Calculated properties

CdCl2-type manganese(II) chloride
functional: vdW-DF3-opt2
spin moment of Mn: 4.31 μB

rutile manganese(II) fluoride (P4₂/mnm, #136)
functional: B3LYP
electronic permittivity: 2.31
experimental value: electronic permittivity = 2.25 (rutile, single crystal, along c, infrared reflectivity)

hcp dysprosium (P6₃/mmc, #194)
functional: BEEF-vdW
lattice constant a: 3.611 Å
lattice constant c: 5.628 Å
experimental value: a = 3.591, c = 5.65 Å (hcp (α), 297 K)

cubic diamond (carbon), structure from r2SCAN relaxation
functional: an optimally tuned hybrid
calculated least direct gap: 7.56 eV
experimental value: smallest direct gap = 7.3 eV (ultraviolet reflectance with Kramers-Kronig analysis)